| formula | symmetry | case | measured | functional | remark | result |
|---|---|---|---|---|---|---|
| Nd$_2$Se$_3$ | #164 | - | - | SevenNet-0 (machine-learned potential) | - | modulus of rigidity (Hill average) 13.01 GPa; E$_{VRH}$ 35.85 GPa; c$_{11}$ 84.09 GPa; c$_{12}$ 58.33 GPa; c$_{13}$ 52.24 GPa; c$_{33}$ 44.26 GPa |
| MgCu$_2$Se$_2$ | #115 | under uniaxial strain of +1% in the [100] direction, other dimensions fixed | - | GGA-PBEsol | - | total energy per atom referenced to zero strain 0.623 meV/atom; σ (uniaxial, tension positive) 1.036 GPa |
| MgLi$_2$ | #227 | - | - | GGA-PBEsol | - | lowest zone-center optical phonon frequency (negative if imaginary) 84.00 cm^-1 |
| CrVAs2Cl2 | P-6m2 | +0.5% uniaxial strain along [11-20] | - | rev-vdW-DF2 | - | unit cell dimension c 26.39 Å; ρ 4.997 g/cm^3; mean nearest-neighbor separation 2.424 Å; smallest first-neighbour distance of chlorine 2.306 Å; maximum distance from Cl to its first-shell neighbors 2.391 Å; average lateral strain -0.159 % |
| BaCaSn$_2$O$_6$ | #123 | - | - | GGA-PBEsol | - | bulk modulus K 157 GPa |
| TiSSe | - | atomically thin sheet | - | GGA-PBE | - | IP 6.2 eV |
| AsTe | #194 | starting from the NiAs-type structure | - | PET-OMAD-S (machine-learned potential) | - | formation energy from the elements 0.2 eV atom⁻¹ |
| V$_2$W$_3$ | #12 | +3.6% strain applied along the [001] axis | - | GGA-PBEsol | - | lattice parameter a 12.45 Å; lattice constant b 4.290 Å; unit cell dimension c 2.797 Å; ρ 14.68 g/cm^3; mean nearest-neighbor separation 2.592 Å; smallest first-neighbour distance of vanadium 2.579 Å |
| K$_2$TaNbO$_6$ | #123 | - | - | r²SCAN | - | cell volume per atom 13 Å^3/atom |
| Ge$_2$SSe | - | atomically thin sheet, biaxial strain ε$_∥$ = -2% | - | HSE06@PBE | - | calculated direct band gap 1.328 eV |
| Sr$_2$MgReS$_6$ | #225 | - | - | r²SCAN | - | density of electronic states g(E) within roughly 0.2 eV on either side of the Fermi level 0.615 states/eV per atom |
| EuRu$_2$CP | #63 | - | - | PBE+U | - | largest on-site spin moment 6.620 Bohr magnetons |
| YAl$_4$N$_5$ | #87 | - | - | GGA-PBE | - | average electron effective mass 0.41 m_0 |
| ZrTi$_3$Si$_4$ | #25 | - | - | WC | - | calculated band gap E$_g$ 0.0 eV |
| K$_2$TaNbS$_6$ | #123 | - | - | SevenNet-l3i5 (machine-learned potential) | - | c$_{44}$ 21.88 GPa; Poisson's ratio (Voigt–Reuss–Hill average) 0.315; longitudinal sound speed in the polycrystalline material 5.483 km/s; isotropic aggregate V$_S$ 2.852 km/s; θ$_D$ from elastic constants 333.7 K |
| MnSnCl6 | R3 | +3% biaxial strain in the (0001) plane, other dimensions held | - | HSE06 | - | calculated band gap E$_g$ 3.2 eV |
| rock-salt LaAs | #225 | - | volume 28.72 Å³/atom (diffraction) | optB88-vdW | - | cell volume per atom 30 Å^3/atom |
| Al$_3$As$_2$Sb | #156 | - | - | SevenNet-0+D3(BJ) (machine-learned potential) | - | bulk modulus K 63 GPa |
| V$_2$WTiO$_8$ | #6 | lattice fixed to that of Hf$_2$WTiO$_8$ | - | r2SCAN+rVV10 | - | net magnetic moment μ 0.3 Bohr magnetons per atom |
| rock-salt NbC | Fm-3m | +2.4% biaxial strain in the (001) plane, other dimensions held | unstrained NbC (Fm-3m): zone-centre TO phonon 17 THz (zone-centre optical mode, TO and LO not distinguished) | MEAM (force field) | without LO-TO splitting | maximum zone-center phonon frequency (no LO-TO splitting) 543 cm^-1 |
| CuPt-ordered InAlP2 | R3m | - | Al0.5In0.5P (alloy, F-43m): smallest direct gap 2.61 eV (film, 6e+17 carriers per cm³, p-type cladding layer in laser structure, photoreflectance) | GW (G₀W₀@PBE) | - | calculated band gap E$_g$ 2.0 eV |
| Ga$_3$PAs$_2$ | #9 | - | - | MACE-MPA-0 (machine-learned potential) | - | cell volume per atom 23 Å^3/atom |
| cubic perovskite SrNbO3 | Pm-3m | -1.5% uniaxial strain along [110] | - | GGA-PBEsol | - | density of electronic states g(E) within roughly 0.2 eV on either side of the Fermi level 0.246 states/eV per atom |
| HfWMo2N4 | P2/m | +4.5% shear strain between [010] and [100] | - | GGA-PBE | - | mean nearest-neighbor separation 2.197 Å; smallest first-neighbour distance of tungsten 2.187 Å; maximum distance from W to its first-shell neighbors 2.195 Å |